GaO3Si (C2/c)
functional: r²SCANh
average volume per atom: 15.0 Å^3/atom

MnP-type nickel germanide
functional: r²SCAN+rVV10
average volume per atom: 13.2 Å^3/atom
observed: volume = 13.40 Å³/atom (diffraction)

AcVO4 (I41/amd)
functional: r²SCAN+rVV10
ΔHf: -3.32 eV/atom

intermetallic CaBi2 (C2/m)
functional: r²SCAN+rVV10, from the optical spectrum
plasma frequency of the Drude term: 4.64 eV

YMoB4 (yttrium molybdenum boride) (Pbam)
functional: HSE
lattice thermal conductivity κa at 300 K (Boltzmann transport, HSE06 hybrid functional): 48.83 W/m·K
lattice thermal conductivity κb at 300 K from HSE06 BTE calculations: 44.71 W/m·K
HSE06 lattice thermal conductivity κ_lat in the c direction at 300 K from the phonon Boltzmann equation: 54.51 W/m·K
thermal-conductivity-weighted median phonon mean free path at 300 K from HSE06 BTE calculations: 227.3 nm
average isotopically pure lattice thermal conductivity at 300 K (BTE, HSE06): 53.55 W/m·K
proportion of heat-carrying phonon scattering due to 4-phonon interactions at 300 K (Peierls-Boltzmann equation, HSE06 hybrid functional): 1.5 %

Ca3CdO4 (calcium cadmium oxide) (Cmmm)
functional: r²SCAN+rVV10
bulk modulus K: 127 GPa

Li2FeW2O8 (lithium iron tungsten oxide) (P-1)
functional: harmonic phonons in HSE06 (with PBEsol+U's Born charges)
average phonon frequency (HSE06): 388 cm^-1
zero-point vibrational energy calculated with HSE06: 72.1 meV atom⁻¹
HSE06 frequency of the lowest cell-doubling zone-boundary mode (imaginary modes shown as negative): 60 cm^-1
maximum phonon frequency (HSE06): 970 cm^-1
per-axis RMS thermal displacement of O atoms at 0 K from HSE06: 0.0553 Å
⟨F⟩_O (HSE06): 266 N/m

NO3Zr8 (C2/m)
functional: r²SCAN
mass density: 6.77 g/cm^3
energy relative to competing phases: 56 meV atom⁻¹
E_coh per atom: 6.68 eV/atom
DOS at the Fermi level: 0.27 per eV per atom

As2Ga2O7Sr (0001) (R32)
functional: r²SCAN
surface energy γ: 0.76 J m⁻²

MgSnAs2 (P-4m2)
functional: HSE
calculated bandgap: 0.69 eV

intermetallic Mg3Ga (Pm-3m)
functional: r²SCAN
ΔHf: -0.08 eV/atom

C15 Ir2Sc
functional: r²SCAN
shear modulus μ: 107 GPa
E: 279 GPa

CdSn3Nb2O9 (Cm)
functional: G0W0@r²SCAN (with r²SCAN's spin-orbit coupling added)
calculated G0W0+SOC direct band gap: 3.82 eV
calculated Eg,dir − Eg (G0W0+SOC): 0.30 eV

intermetallic Ti4Ir3 (I4/mmm)
functional: r²SCAN
average volume per atom: 15.1 Å^3/atom

K2La2Ti3O10 (potassium lanthanum titanium oxide) (I4/mmm)
functional: r²SCAN
mass density: 4.89 g/cm^3
energy relative to competing phases: -5 meV atom⁻¹
E_coh per atom: 6.38 eV/atom

zinc silicon phosphide (P-4m2), temperature: 300
functional: r²SCAN
c-axis lattice thermal conductivity at 300 K from the Boltzmann transport equation with r2SCAN: 26.67 W/m·K
r2SCAN gain in phonon thermal conductivity at 300 K with all elements monoisotopic: 5.0 %

KTlSe (potassium thallium selenide) (P2_1/m)
functional: HSE
calculated smallest direct band-gap energy Eg,dir: 2.26 eV
mass density: 4.97 g/cm^3
energy relative to competing phases: -22 meV atom⁻¹

calcium digermanide (P-3m1)
functional: r²SCAN
bulk modulus K: 57 GPa

CdGe2MgP4 (I-4)
functional: r²SCAN+rVV10
bulk modulus K: 75 GPa

Mn2InMo3Se8 (R-3m)
functional: r²SCAN
shear modulus μ: 23 GPa
E: 63 GPa

KV3O7 (C2/m)
functional: r²SCAN
remark: without LO-TO splitting
highest Γ-point phonon frequency: 1030 cm^-1

As4Ga4HgSe (R3m), temperature: 300
functional: Boltzmann equation in PET-MAD, on a structure that the potential relaxed and DFT didn't
mean LTC at 300 K (phonon Boltzmann equation, machine-learned force field): 5.39 W/m·K
lattice thermal conductivity along the most conductive direction at 300 K from the Boltzmann transport equation with a machine-learned potential: 7.09 W/m·K
smallest eigenvalue of κ_lat (ML potential, phonon BTE, T = 300 K): 1.97 W/m·K
ratio of κL along the most conductive direction to that along the least conductive at 300 K (Boltzmann transport, ML interatomic potential): 3.60
isotopically pure mean κL at 300 K (MLIP, BTE): 5.47 W/m·K
MLIP-predicted mean relative line width of the phonon modes at 300 K from the Peierls-Boltzmann equation: 1.70 %

Na4ZnP2 (R-3m)
functional: derived from AMSET without the carriers' screening of phonons (r²SCAN's bands fitted to HSE06's, with spin-orbit coupling), and from the phonons' Boltzmann equation (r²SCAN+rVV10)
ZT_max (p-type, T = 900 K, κph scaled from 300 K): 0.618

Cs6Ni5F16 (cesium nickel fluoride) (Cmce)
functional: r²SCAN
shear modulus μ: 16 GPa
E: 41 GPa